Calculated properties

Q: What does DFT-HSE06 give for Ga3Al4P7 (space group R3m)?
A: The calculated energy band gap is 2.17 eV.

Task: estimate the DFT-HSE06 result for CsInCl3 (space group R-3).
Answer: calculated energy band gap 2.39 eV
Experimentally, CsInCl3 (charge-ordered distorted double perovskite, I4/m) has an optical gap of 3.0 eV (300 K, optical absorbance).